DFT results

With r²SCAN+U+rVV10, we obtain for NaCaPbBiMn6O16 (Pm) a V/N of 12 Å3/atom.
Calculations on CaFeO3 (Pnma) with r²SCAN+U yield a V/N of 11 Å3/atom.
Calculations on orthorhombic VAuO<sub>3</sub> (Imma) with r2SCAN yield a V/N of 17 Å3/atom.
With r2SCAN, we obtain for monoclinic Lu<sub>2</sub>C<sub>3</sub>N<sub>6</sub> (C2/m) a V/N of 12 Å3/atom. Measurements on Lu2C3N6 (R32) find a volume of 15.16 Å³/atom (293 K, diffraction).
With r2SCAN, we obtain for monoclinic GaCuTeS (Cc) a V/N of 23 Å3/atom.
With r²SCAN+rVV10, we obtain for Ba5Zn3O (P4/mmm) a V/N of 31 Å3/atom.
Calculations on tetragonal BeSiSb<sub>2</sub> (I-42d) with HSE06 yield a V/N of 24 Å3/atom.
With r2SCAN, we obtain for hexagonal Zn<sub>3</sub>Ni<sub>9</sub>MgTb<sub>2</sub>B<sub>3</sub> (P6/mmm) a V/N of 12 Å3/atom.